DFT results

| formula | space group | system | theory | remark | result | experiment |
|---|---|---|---|---|---|---|
| ordered PbS0.5Te0.5 | Pmc2_1, orthorhombic | substitutional Ga on the Pb site (6-fold site), 1 in every 16 substituted | r2SCAN meta-GGA | doubtful: the result may have an error that comes from the set-up or the analysis | mean distance between the dopant and its 6 nearest neighbours 2.923 Å | - |
| CuGePSe | R3m, rhombohedral | - | r2SCAN meta-GGA | - | density of states within about 0.2 eV of the Fermi energy 0.130 states/eV per atom | - |
| Ca4In2O | I4_1/amd, tetragonal | (001) surface, 6.8-Å-thick slab | r2SCAN meta-GGA | - | theoretical Eg 0.00 eV | - |
| Zr2Si | I4/mcm | Nb substituting for Si, 1 in 8 | r2SCAN meta-GGA | - | energy of substitution 3.64 eV | - |
| ordered GaTe0.5Se0.5 | P-1, triclinic | - | rVV10 | - | unit-cell edge length a 4.014 Å; cell length b 6.924 Å; c 17.01 Å | - |
| CdCN2 | R-3m, rhombohedral | substitutional Mn on the Cd site, 1 in every 13 substituted | r2SCAN+rVV10 | - | energy of substitution -1.12 eV | - |
| ScZrNi2 | Fm-3m, cubic | (110) surface, 8.9-Å-thick slab | HSE06 hybrid DFT | doubtful: it includes the strain energy of another functional's geometry | surface energy per unit area 1.33 J m⁻² | - |
| Hf2ZrSnS8 | C2/m, monoclinic | - | optB86b-vdW | doubtful: it includes the strain energy of another functional's geometry | formation energy -1.42 eV atom⁻¹ | - |
| PtAg3Zn4 | P4/mmm | (110) surface, 4.1 Å film | r2SCAN meta-GGA | doubtful | electron work function 4.44 eV | - |
| PdNiCuIn2 | P3m1, trigonal | (11-20) surface, 4.3-Å-thick slab | DFT (PBEsol) | - | theoretical Eg 0.00 eV | - |
| NbRh5 | Cmmm, orthorhombic | (100) surface, 7.7-Å-thick slab | HISS | - | electron work function 4.81 eV | - |
| BaCaAg2SeTeF2 | Imm2 | - | GAM | - | theoretical Eg 1.18 eV | - |
| WAlN2 | P3m1, trigonal | (11-20) surface, 4.5-Å-thick slab | MS-PBEl | - | theoretical minimum direct energy gap 0.336 eV | - |
| ordered Ba0.5Ca0.5TaO3 | P4/mmm, tetragonal | neutral Ca-site vacancy, 40-atom host supercell | DFT (PBEsol) | - | density of states within about 0.4 eV of the Fermi energy 0.218 states/eV per atom | - |
| Sc2Cu2Sn | P4/mbm, tetragonal | (101) surface, 4.7-Å-thick slab | HSE06 hybrid DFT | - | density of states within about 0.2 eV of the Fermi energy 0.621 states/eV per atom | - |
| Nb2PtAl3 | R-3m, rhombohedral | - | MACE-MPA-0 (machine-learned potential) | - | volume per atom 15.7 Å3/atom | - |
| Cu2CdSnS2Se2 | Fmm2, orthorhombic | substitutional Bi on the Se site, 1 in every 8 substituted | r2SCAN+D3(BJ) | - | energy of substitution 1.96 eV | - |
| Ba2ZrSnO6 | Fm-3m, cubic | - | GW (G₀W₀@r2SCAN) | - | theoretical maximum gap around the Fermi energy 6.215 eV; theoretical E_LUMO − E_HOMO 6.215 eV | BaZr0.5Sn0.5O3 (alloy, Pm-3m): band gap = 4.2 eV (UV-vis diffuse reflectance at room temperature) |
| Ca3La2 | R-3m, rhombohedral | neutral H at an interstitial site, 35-atom host supercell | r2SCAN meta-GGA | - | maximum atomic displacement in the host lattice 0.181 Å | - |
| V3Pd4 | P6/mmm | - | BEEF-vdW | - | density of states within about 0.4 eV of the Fermi energy 0.945 states/eV per atom | - |
| rhombohedral CrCl3 | R-3, rhombohedral | - | vdW-DF-cx | - | net spin moment 0.75 μB/atom | saturation moment per atom = 0.72 μB (in a saturating field, magnetometry) |
| Hf2S | P63/mmc | Nb substituting for Hf, 1 in 16 | vdW-DF-C09 | - | density of states within about 0.4 eV of the Fermi energy 0.537 states/eV per atom | - |
| Y4As3Te | Pmmm, orthorhombic | substitutional Se on the Te site, 1 in every 4 substituted | DFT-LDA | doubtful: it includes the strain energy of another functional's geometry | energy of substitution -1.14 eV | - |
| GeTe | P3m1, trigonal | sheet, 1-layer slab | DFT-LDA | - | theoretical Eg 1.67 eV | bulk GeTe (amorphous): optical gap = 0.7 eV (298 K, Tauc extrapolation, optical absorption) |